{"formula": "Ti7V(CO3)16", "sg": "P-1", "xc": "r2SCAN", "remark": "the magnetic order is undecided", "maximum magnetic moment on an individual atom [Bohr magnetons]": 0.82, "saturation magnetization [T]": 0.01, "ferromagnetic stabilization energy relative to the lowest competing magnetic order [meV per magnetic atom]": 0.0}
{"formula": "Bi5Ir2O12", "sg": "C2/m", "xc": "r2SCAN", "maximum magnetic moment on an individual atom [Bohr magnetons]": 0.25, "saturation magnetization [T]": 0.00, "Fermi-level spin polarization magnitude [%]": 0.00, "ferromagnetic stabilization energy relative to the lowest competing magnetic order [meV per magnetic atom]": -6}
{"formula": "Ca8La8Mn7Fe8TiO48", "sg": "P1", "xc": "r²SCAN+U", "maximum magnetic moment on an individual atom [Bohr magnetons]": 3.93, "saturation magnetization [T]": 0.78, "ferromagnetic stabilization energy relative to the lowest competing magnetic order [meV per magnetic atom]": 5}
{"formula": "Bi7CoSb24Se48", "sg": "P1", "xc": "r²SCAN+rVV10", "remark": "the magnetic order is undecided", "maximum magnetic moment on an individual atom [Bohr magnetons]": 2.37, "saturation magnetization [T]": 0.02, "Fermi-level spin polarization magnitude [%]": 5, "ferromagnetic stabilization energy relative to the lowest competing magnetic order [meV per magnetic atom]": 0.0}
{"formula": "orthorhombic MnCoGe", "xc": "r2SCAN", "maximum magnetic moment on an individual atom [Bohr magnetons]": 3.54, "saturation magnetization [T]": 1.20, "Fermi-level spin polarization magnitude [%]": 85, "ferromagnetic stabilization energy relative to the lowest competing magnetic order [meV per magnetic atom]": 52, "observed": "ordered moment 3.54 μB (for Mn, 1.2 K, neutron powder diffraction), saturation moment per atom 1.29 μB (TiNiSi type)"}
{"formula": "KYbSe2", "sg": "R-3m", "xc": "r²SCAN+rVV10", "maximum magnetic moment on an individual atom [Bohr magnetons]": 0.68, "saturation magnetization [T]": 0.00, "Fermi-level spin polarization magnitude [%]": 0.00, "ferromagnetic stabilization energy relative to the lowest competing magnetic order [meV per magnetic atom]": -5, "observed": "ordered moment 0.58 μB (single crystal, for Yb, nuclear Schottky anomaly in zero-field heat capacity)"}
{"formula": "Co3Te8", "sg": "R-3", "xc": "r2SCAN", "remark": "the magnetic order is undecided", "maximum magnetic moment on an individual atom [Bohr magnetons]": 0.57, "saturation magnetization [T]": 0.04, "Fermi-level spin polarization magnitude [%]": 88, "ferromagnetic stabilization energy relative to the lowest competing magnetic order [meV per magnetic atom]": 3}
{"formula": "Sc4ZrO", "sg": "C2/c", "xc": "r2SCAN", "remark": "the magnetic order is undecided", "maximum magnetic moment on an individual atom [Bohr magnetons]": 0.15, "saturation magnetization [T]": 0.00, "Fermi-level spin polarization magnitude [%]": 0.00, "ferromagnetic stabilization energy relative to the lowest competing magnetic order [meV per magnetic atom]": -4}
{"formula": "hexagonal antiperovskite NaBa3N", "xc": "r²SCAN+rVV10", "remark": "the magnetic order is undecided", "maximum magnetic moment on an individual atom [Bohr magnetons]": 0.05, "saturation magnetization [T]": 0.03, "Fermi-level spin polarization magnitude [%]": 16}
{"formula": "Fe5Pd", "sg": "Cmmm", "xc": "r2SCAN", "maximum magnetic moment on an individual atom [Bohr magnetons]": 3.13, "saturation magnetization [T]": 2.26, "Fermi-level spin polarization magnitude [%]": 55, "ferromagnetic stabilization energy relative to the lowest competing magnetic order [meV per magnetic atom]": 95}
{"formula": "Co3Ga4(PO4)6", "sg": "P-1", "xc": "r²SCAN+U", "remark": "the magnetic order is undecided", "maximum magnetic moment on an individual atom [Bohr magnetons]": 2.63, "saturation magnetization [T]": 0.09, "ferromagnetic stabilization energy relative to the lowest competing magnetic order [meV per magnetic atom]": -2}
{"formula": "Bi2NiMnO6", "sg": "C2/c", "xc": "r²SCAN+U", "maximum magnetic moment on an individual atom [Bohr magnetons]": 2.73, "saturation magnetization [T]": 0.50, "ferromagnetic stabilization energy relative to the lowest competing magnetic order [meV per magnetic atom]": 13, "observed": "Bi2NiMnO6 (monoclinic rock-salt ordered double perovskite, C2): saturation moment per atom 0.41 μB (ceramic, 5 K, SQUID magnetometry)"}
{"formula": "Bi8VSi7O28", "sg": "P1", "xc": "r2SCAN", "remark": "the magnetic order is undecided", "maximum magnetic moment on an individual atom [Bohr magnetons]": 0.70, "saturation magnetization [T]": 0.02, "ferromagnetic stabilization energy relative to the lowest competing magnetic order [meV per magnetic atom]": 0.0}
{"formula": "Mn6AlSi", "sg": "C2/m", "xc": "r2SCAN", "remark": "the magnetic order is undecided", "maximum magnetic moment on an individual atom [Bohr magnetons]": 3.32, "saturation magnetization [T]": 0.00, "Fermi-level spin polarization magnitude [%]": 0.00}
{"formula": "Ti2Co7", "sg": "Fmmm", "xc": "r2SCAN", "maximum magnetic moment on an individual atom [Bohr magnetons]": 1.81, "saturation magnetization [T]": 1.02, "Fermi-level spin polarization magnitude [%]": 47, "ferromagnetic stabilization energy relative to the lowest competing magnetic order [meV per magnetic atom]": 72}
{"formula": "LiNbO3-type MnTiO3", "xc": "r²SCAN+U+rVV10", "maximum magnetic moment on an individual atom [Bohr magnetons]": 4.14, "saturation magnetization [T]": 0.00, "ferromagnetic stabilization energy relative to the lowest competing magnetic order [meV per magnetic atom]": -22, "observed": "ordered moment 3.9 μB (for Mn, at 2 K, by neutron diffraction)"}
{"formula": "Gd3B2N4", "sg": "Immm", "xc": "r2SCAN", "remark": "the magnetic order is undecided", "maximum magnetic moment on an individual atom [Bohr magnetons]": 6.96, "saturation magnetization [T]": 0.00, "Fermi-level spin polarization magnitude [%]": 0.00, "ferromagnetic stabilization energy relative to the lowest competing magnetic order [meV per magnetic atom]": -10}
{"formula": "Bi5Zr2O12", "sg": "C2/m", "xc": "r²SCAN+rVV10", "remark": "the magnetic order is undecided", "maximum magnetic moment on an individual atom [Bohr magnetons]": 0.14, "saturation magnetization [T]": 0.04, "Fermi-level spin polarization magnitude [%]": 3, "ferromagnetic stabilization energy relative to the lowest competing magnetic order [meV per magnetic atom]": 2}
{"formula": "Mg3MnNi8", "sg": "R3m", "xc": "r2SCAN", "remark": "the magnetic order is undecided", "maximum magnetic moment on an individual atom [Bohr magnetons]": 4.04, "saturation magnetization [T]": 0.57, "Fermi-level spin polarization magnitude [%]": 51, "ferromagnetic stabilization energy relative to the lowest competing magnetic order [meV per magnetic atom]": 2}
{"formula": "Ti3V2Mn3", "sg": "Immm", "xc": "r2SCAN", "maximum magnetic moment on an individual atom [Bohr magnetons]": 1.73, "saturation magnetization [T]": 0.00, "Fermi-level spin polarization magnitude [%]": 0.00}
{"formula": "Gd3ZnO", "sg": "Pm-3m", "xc": "r2SCAN", "maximum magnetic moment on an individual atom [Bohr magnetons]": 7.04, "saturation magnetization [T]": 0.00, "Fermi-level spin polarization magnitude [%]": 0.00, "ferromagnetic stabilization energy relative to the lowest competing magnetic order [meV per magnetic atom]": -15}
{"formula": "MnIn7V8O32", "sg": "P-1", "xc": "HSE06", "remark": "the magnetic order is undecided", "maximum magnetic moment on an individual atom [Bohr magnetons]": 3.32, "saturation magnetization [T]": 0.07}
{"formula": "Mn13Ge2", "sg": "P-1", "xc": "PBEsol", "remark": "the magnetic order is undecided", "maximum magnetic moment on an individual atom [Bohr magnetons]": 1.06, "saturation magnetization [T]": 0.03, "Fermi-level spin polarization magnitude [%]": 5}
{"formula": "Ag3CuTa8F48", "sg": "P-1", "xc": "r²SCAN+D4", "remark": "the magnetic order is undecided", "maximum magnetic moment on an individual atom [Bohr magnetons]": 0.80, "saturation magnetization [T]": 0.05}